DFT results

Calculations on Cd5MgS4Te2 (space group P3m1) with PBEsol yield a unit cell dimension a of 4.262 angstrom, a c-axis length of 20.78 angstrom, a density ρ of 4.925 g/cm^3 and an average nearest-neighbor distance of 2.570 angstrom. With r2SCAN, we obtain for Mg3Hf4Zr2 (space group P-1) (at 1 GPa) a unit cell dimension a of 5.533 angstrom, a b-axis lattice constant of 5.535 angstrom, a c-axis length of 7.877 angstrom, a density ρ of 7.918 g/cm^3, an average nearest-neighbor distance of 3.078 angstrom and a shortest bond length from Mg to its first coordination sphere of 3.183 angstrom. With HSE06, we obtain for SrPbSn₂O₆ (space group Imm2) a unit cell dimension a of 5.738 angstrom, a b-axis lattice constant of 8.055 angstrom, a c-axis length of 5.786 angstrom, a density ρ of 7.803 g/cm^3 and an average nearest-neighbor distance of 2.151 angstrom. Calculations on Mg₂OS (space group Pmmn) (P = 6 GPa) with r2SCAN yield a unit cell dimension a of 3.438 angstrom, a b-axis lattice constant of 3.939 angstrom, a c-axis length of 7.715 angstrom, a density ρ of 3.073 g/cm^3, an average nearest-neighbor distance of 2.110 angstrom and a shortest bond length from S to its first coordination sphere of 2.486 angstrom. Calculations on AlHf₄N₄ (space group I4/m) with r2SCAN yield a unit cell dimension a of 6.996 angstrom, a c-axis length of 4.509 angstrom, a density ρ of 11.99 g/cm^3, an average nearest-neighbor distance of 2.158 angstrom, a shortest bond length from Al to its first coordination sphere of 2.133 angstrom and a maximum first-shell Al–neighbour separation r_max of 2.133 angstrom. With r2SCAN, we obtain for K₂ZnGeCl₆ (space group R3) a unit cell dimension a of 7.226 angstrom, a density ρ of 2.238 g/cm^3 and an average nearest-neighbor distance of 2.451 angstrom. With HSE06, we obtain for TiV₂O₄ (space group Imma) a unit cell dimension a of 6.039 angstrom, a c-axis length of 8.406 angstrom, a density ρ of 4.631 g/cm^3 and an average nearest-neighbor distance of 1.915 angstrom. With r2SCAN, we obtain for SrCdO2 (space group Pnma) a unit cell dimension a of 5.973 angstrom, a b-axis lattice constant of 3.459 angstrom, a c-axis length of 11.71 angstrom, a density ρ of 6.372 g/cm^3 and an average nearest-neighbor distance of 2.318 angstrom. Calculations on Ir₆Zn₃Al₂Ga (space group Immm) with r2SCAN yield a unit cell dimension a of 4.240 angstrom, a b-axis lattice constant of 6.006 angstrom, a c-axis length of 12.72 angstrom, a density ρ of 15.10 g/cm^3, an average nearest-neighbor distance of 2.590 angstrom and a shortest bond length from Zn to its first coordination sphere of 2.583 angstrom. Calculations on HfPtSe3Te (space group P3m1) (+1.5% biaxial strain in the (0001) plane) with r²SCAN+D3(BJ) yield a unit cell dimension a of 3.857 angstrom, a c-axis length of 11.80 angstrom, a density ρ of 8.057 g/cm^3, an average nearest-neighbor distance of 2.641 angstrom, a shortest bond length from Pt to its first coordination sphere of 2.572 angstrom and a maximum first-shell Pt–neighbour separation r_max of 2.631 angstrom. Calculations on LuTiGe (space group P4/nmm) with r2SCAN yield a unit cell dimension a of 3.991 angstrom, a c-axis length of 7.466 angstrom, a density ρ of 8.250 g/cm^3 and an average nearest-neighbor distance of 2.800 angstrom. Measurements on it find a = 3.992, c = 7.446 Å (powder X-ray diffraction). With r2SCAN, we obtain for LaYCo (space group Immm) (P = 2 GPa) a unit cell dimension a of 3.578 angstrom, a b-axis lattice constant of 7.075 angstrom, a c-axis length of 11.81 angstrom, a density ρ of 6.370 g/cm^3, an average nearest-neighbor distance of 2.651 angstrom and a shortest bond length from Co to its first coordination sphere of 2.571 angstrom. Calculations on Ba₂ZnF₆ (space group P-3m1) (uniaxially strained by -0.75% along [0001]) with r2SCAN yield a unit cell dimension a of 5.802 angstrom, a c-axis length of 4.464 angstrom, a density ρ of 5.793 g/cm^3, an average nearest-neighbor distance of 2.186 angstrom, a shortest bond length from Ba to its first coordination sphere of 2.745 angstrom and a maximum first-shell Ba–neighbour separation r_max of 2.905 angstrom. With r2SCAN, we obtain for Bi2SiO5 (space group Cmc21) (-1% biaxial strain in the (100) plane) a unit cell dimension a of 15.34 angstrom, a b-axis lattice constant of 5.435 angstrom, a c-axis length of 5.287 angstrom, a density ρ of 7.925 g/cm^3, an average nearest-neighbor distance of 1.893 angstrom and a shortest bond length from Si to its first coordination sphere of 1.609 angstrom. Experimentally, Bi2SiO5 (Cmc21) has a = 15.19, c = 5.314 Å (on the paper's own axes). Calculations on VPtGe (space group P2₁/m) (biaxially strained by +4.5% in the (100) plane) with r2SCAN yield a unit cell dimension a of 3.805 angstrom, a b-axis lattice constant of 3.575 angstrom, a c-axis length of 6.736 angstrom, a density ρ of 11.76 g/cm^3, an average nearest-neighbor distance of 2.582 angstrom and a shortest bond length from V to its first coordination sphere of 2.602 angstrom. Calculations on Ba₃Ca₃Bi₂SbH₃ (space group R32) (P = 8 GPa) with HSE06 yield a unit cell dimension a of 8.674 angstrom, a c-axis length of 13.52 angstrom, a density ρ of 6.080 g/cm^3, an average nearest-neighbor distance of 2.568 angstrom, a shortest bond length from Sb to its first coordination sphere of 2.870 angstrom and a maximum first-shell Sb–neighbour separation r_max of 2.870 angstrom. With r2SCAN, we obtain for In₄GaAsSb₄ (space group Imm2) a unit cell dimension a of 4.516 angstrom, a b-axis lattice constant of 4.516 angstrom, a c-axis length of 31.91 angstrom, a density ρ of 5.567 g/cm^3, an average nearest-neighbor distance of 2.740 angstrom and a shortest bond length from In to its first coordination sphere of 2.690 angstrom. Calculations on B₇N₅P₂ (space group I-4m2) (P = 5 GPa) with r2SCAN yield a unit cell dimension a of 2.734 angstrom, a c-axis length of 27.23 angstrom, a density ρ of 3.389 g/cm^3, an average nearest-neighbor distance of 1.650 angstrom, a shortest bond length from N to its first coordination sphere of 1.615 angstrom and a maximum first-shell N–neighbour separation r_max of 1.619 angstrom. With PBEsol, we obtain for Gd2BiO2 (space group I4/mmm) a unit cell dimension a of 3.871 angstrom, a c-axis length of 13.49 angstrom, a density ρ of 9.127 g/cm^3, an average nearest-neighbor distance of 2.502 angstrom, a shortest bond length from Gd to its first coordination sphere of 2.243 angstrom and a maximum first-shell Gd–neighbour separation r_max of 2.243 angstrom. In the lab, Gd2BiO2 (I4/mmm) shows a = 3.918 Å (powder). With r²SCAN+D3(BJ), we obtain for In2Ga2SSe3 (space group Pm) (-1% biaxial strain in the (001) plane) a unit cell dimension a of 6.597 angstrom, a b-axis lattice constant of 3.780 angstrom, a c-axis length of 8.567 angstrom, a density ρ of 5.127 g/cm^3, an average nearest-neighbor distance of 2.449 angstrom and a shortest bond length from S to its first coordination sphere of 2.359 angstrom. With HSE06, we obtain for AgCd2AlSe4 (space group I-42m) a unit cell dimension a of 6.086 angstrom, a c-axis length of 11.61 angstrom, a density ρ of 5.219 g/cm^3 and an average nearest-neighbor distance of 2.500 angstrom. Calculations on IrPdCuGa (space group F-43m) (P = 10 GPa) with r2SCAN yield a unit cell dimension a of 5.910 angstrom, a density ρ of 13.89 g/cm^3, an average nearest-neighbor distance of 2.559 angstrom, a shortest bond length from Ga to its first coordination sphere of 2.559 angstrom, a maximum first-shell Ga–neighbour separation r_max of 2.559 angstrom and a relative change in volume ΔV/V_0 of -4.121 %. With PBEsol, we obtain for Mg3ZnO4 (space group Imm2) a unit cell dimension a of 3.484 angstrom, a b-axis lattice constant of 8.492 angstrom, a c-axis length of 6.016 angstrom, a density ρ of 3.775 g/cm^3 and an average nearest-neighbor distance of 2.005 angstrom. Calculations on gold (Au) (space group Cmcm) with PBEsol yield a unit cell dimension a of 2.867 angstrom, a b-axis lattice constant of 4.988 angstrom, a c-axis length of 9.522 angstrom, a density ρ of 19.22 g/cm^3, an average nearest-neighbor distance of 2.867 angstrom and an average distance d_avg from Au to the 12 nearest atoms of 2.887 angstrom. Measurements on Au (native gold, Fm-3m) find a density of 19.3 g/cm³. Calculations on Pt₁₀SiGe (space group P-1) with r2SCAN yield a unit cell dimension a of 4.882 angstrom, a b-axis lattice constant of 5.506 angstrom and a c-axis length of 7.375 angstrom. Calculations on HfAuAgZn (space group Imm2) with r2SCAN yield a unit cell dimension a of 4.609 angstrom, a b-axis lattice constant of 4.611 angstrom, a c-axis length of 6.517 angstrom, a density ρ of 13.16 g/cm^3, an average nearest-neighbor distance of 2.822 angstrom and an average distance d_avg from Hf to the 8 nearest atoms of 2.823 angstrom. With r2SCAN, we obtain for TiAgB (space group Cmcm) (biaxially strained by +2.4% in the (100) plane) a unit cell dimension a of 3.261 angstrom, a b-axis lattice constant of 15.13 angstrom, a c-axis length of 3.133 angstrom, a density ρ of 7.155 g/cm^3, an average nearest-neighbor distance of 2.205 angstrom and a shortest bond length from B to its first coordination sphere of 1.789 angstrom. Calculations on SrNiSn₃ (space group I4mm) with r2SCAN yield a unit cell dimension a of 4.745 angstrom, a c-axis length of 10.90 angstrom, a density ρ of 6.798 g/cm^3 and an average nearest-neighbor distance of 2.712 angstrom. Experiment gives SrNiSn3 (I4mm) a = 4.74, c = 10.88 Å (single crystal, single-crystal X-ray diffraction). Calculations on HgBe4S5 (space group I-4m2) with r2SCAN yield a unit cell dimension a of 3.532 angstrom, a c-axis length of 26.19 angstrom, a density ρ of 4.034 g/cm^3, an average nearest-neighbor distance of 2.161 angstrom, a shortest bond length from Be to its first coordination sphere of 2.108 angstrom and a maximum first-shell Be–neighbour separation r_max of 2.136 angstrom. With HSE06, we obtain for CsRbLi₄Sb₂ (space group Pmm2) a unit cell dimension a of 4.787 angstrom, a b-axis lattice constant of 7.459 angstrom, a c-axis length of 6.895 angstrom, a density ρ of 3.303 g/cm^3, an average nearest-neighbor distance of 2.990 angstrom and an average distance d_avg from Sb to the 6 nearest atoms of 2.800 angstrom. With r2SCAN, we obtain for Al₂B₄N₃P₃ (space group C222) (uniaxially strained by -1.5% along [100]) a unit cell dimension a of 4.436 angstrom, a b-axis lattice constant of 13.45 angstrom, a c-axis length of 4.090 angstrom, a density ρ of 3.159 g/cm^3, an average nearest-neighbor distance of 1.765 angstrom and a shortest bond length from P to its first coordination sphere of 2.000 angstrom. Calculations on Al₄PAs₂Sb (space group P-42m) (uniaxially strained by +2.4% along [110]) with r2SCAN yield a unit cell dimension a of 5.821 angstrom, a c-axis length of 5.683 angstrom, a density ρ of 3.541 g/cm^3, an average nearest-neighbor distance of 2.460 angstrom, a shortest bond length from Al to its first coordination sphere of 2.418 angstrom and a maximum first-shell Al–neighbour separation r_max of 2.616 angstrom.